| Crystal | Symmetry | Case | Functional | Remark | Result | experimental value |
|---|---|---|---|---|---|---|
| HgP2Rb4 | R-3m | - | DFT (PBEsol) | - | elastic stiffness coefficient c13 7.70 GPa; elastic stiffness coefficient c33 38.22 GPa; elastic stiffness coefficient c44 5.27 GPa; Poisson's ratio from the Hill-averaged bulk and shear moduli 0.294; polycrystalline longitudinal sound velocity 2.667 km s⁻¹; polycrystalline transverse sound velocity 1.441 km s⁻¹ | - |
| Sn2Te5Zn3 | I-4m2 | - | MACE-MPA-0 (machine-learned potential) | - | lowest Γ-point phonon frequency excluding acoustic modes (imaginary reported as negative) -25.33 cm⁻¹ | - |
| F3TlV | Pm-3m | - | DFT (PBEsol) | - | Debye temperature Θ_D from the average sound velocity 235.0 K | - |
| AlPtRhTi | I-4m2 | - | DFT-LDA | doubtful: it includes the strain energy of another functional's geometry | heat of formation -1.01 eV per atom | - |
| SeSn | I4/mmm | at 2 GPa | r2SCAN+rVV10 | - | N(E) within ~0.2 eV of E_F 0.132 states/eV per atom | - |
| AuLuNi4 | F-43m | on the lattice of HfNi4Au | r2SCAN-L | - | N(E) within ~0.2 eV of E_F 0.971 states/eV per atom | - |
| AgCoCuTi | P4mm | at 2 GPa | r2SCAN+rVV10 | - | volume 13.4 Å³/atom | - |
| ordered KAuSe0.25S0.75 | Pm | - | DFT (PBEsol) | - | volume 31.2 Å³/atom | - |
| Ta6NiPt | Pm-3 | - | HISS | - | volume 16.6 Å³/atom | - |
| CdMg2S6Zn3 | P3m1 | - | r2SCAN meta-GGA | - | lowest Γ-point phonon frequency excluding acoustic modes (imaginary reported as negative) 31.56 cm⁻¹; relative permittivity ε_r (electronic contribution, averaged over directions) 4.802; polarization-averaged long-wavelength refractive index 2.191; birefringence (n_e − n_o) 0.002 | - |
| O6SSnSr | P312 | - | DFT (PBEsol) | - | Hill shear modulus 51.36 GPa; Hill-averaged Young's modulus 133.6 GPa; elastic stiffness coefficient c11 250.3 GPa; elastic stiffness coefficient c12 126.2 GPa; elastic stiffness coefficient c13 53.73 GPa | - |
| monoclinic O4WZn | - | +2.4% uniaxial strain along [001] | DD-r2SCANH | - | calculated bandgap energy 5.02 eV | - |
| TiWZn4 | F-43m | - | MACE-MPA-0 (machine-learned potential) | - | compression modulus 177 GPa | - |
| CdBr2 | P3m1 | - | HSE06+D3(BJ) | - | calculated lowest direct band-gap energy E_dir 4.136 eV | CdBr2 (R-3m): band gap = 4.47 eV |
| AsHfNbP | P63mc | on the lattice of HfZrAsP | r2SCAN meta-GGA | - | average nearest-neighbor distance 2.604 Å; average of the 6 shortest interatomic distances from the Nb site 2.664 Å | - |
| RhTiZr2 | P4/mmm | - | HSE06 hybrid DFT | without LO-TO splitting | highest-frequency Γ mode without LO–TO splitting 238 cm⁻¹ | - |
| Ag3Cu | Pmm2 | - | HSE06 hybrid DFT | - | N(E) within ~0.2 eV of E_F 0.228 states/eV per atom; average v_F 12.78 10⁵ m/s; Hill shear modulus 28.07 GPa; Hill-averaged Young's modulus 76.57 GPa; Poisson's ratio from the Hill-averaged bulk and shear moduli 0.364; polycrystalline longitudinal sound velocity 3.668 km s⁻¹ | - |
| ordered Sn0.5Ge0.5S0.25Te0.75 | R3m | +3% biaxial strain in the (0001) plane | DFT-LDA | - | strain energy per atom 12.98 meV per atom; average in-plane normal stress (+ tensile, − compressive) 2.548 GPa | - |
| C2GeSi9 | P3m1 | - | HSE12 | - | calculated bandgap energy 0.00 eV | - |
| BeHg3S2Se2 | Fmm2 | +1% biaxial strain in the (001) plane | HSE06 hybrid DFT | - | lowest Γ-point phonon frequency excluding acoustic modes (imaginary reported as negative) 27.56 cm⁻¹ | - |
| CaIn2O6Ti | R3 | - | MACE-MPA-0+D3(BJ) (machine-learned potential) | without LO-TO splitting | highest-frequency Γ mode without LO–TO splitting 625 cm⁻¹ | - |
| ordered MgS0.5Te0.5 | P3m1 | - | WC | - | volume 27.5 Å³/atom | - |
| Al3AsP2 | Cm | - | DFT (PBEsol) | - | compression modulus 82 GPa | - |
| Rb2Se4TaTl | I-42m | - | r2SCAN+D3(BJ)-ATM | - | hole effective mass m_h* harmonically averaged over directions 1.010 m0 | - |
| AsIn3NP | P3m1 | at 1 GPa | DFT (PBEsol) | - | volume 22.4 Å³/atom | - |
| monoclinic NiP2 | - | +3% biaxial strain in the (010) plane | HSE06 hybrid DFT | doubtful: the k-points may have missed a band edge, or a crossing of bands | calculated lowest direct band-gap energy E_dir 1.456 eV | unstrained NiP2 (C2/c): band gap = 0.73 eV (optical absorption edge at room temperature) |
| Cu2HgPbTe4 | I-42m | - | HSE06 hybrid DFT | - | N(E) within ~0.4 eV of E_F 0.122 states/eV per atom | - |
| ordered Ca2AuSb0.5P0.5 | P2/m | - | r2SCAN meta-GGA | - | heat of formation -1.02 eV per atom | - |
| HgSnBiP | I212121 | on the lattice of HgSnBiAs | r2SCAN meta-GGA | - | calculated bandgap energy 0.00 eV | - |
| YSH | P63/mmc | - | PBEsol on HSE06 bands+SOC | - | directionally averaged electron mobility at 300 K 202.9 cm²/Vs; 300 K electron mobility parallel to the basal plane 237.4 cm²/Vs; 300 K electron mobility along the crystallographic c-axis 134.1 cm²/Vs; hole mobility μ_h at 300 K (averaged over directions) 233.4 cm²/Vs; μ_h,ab (300 K) 319.6 cm²/Vs; hole mobility along the c axis at 300 K 61.09 cm²/Vs | - |
| AlGeK | P-6m2 | - | r2SCAN meta-GGA | doubtful | hole effective mass m_h* harmonically averaged over directions 0.439 m0 | - |
| PS3Tl | Immm | - | vdW-DF3-opt2 | - | volume 24.0 Å³/atom | volume = 24.65 Å³/atom (diffraction) |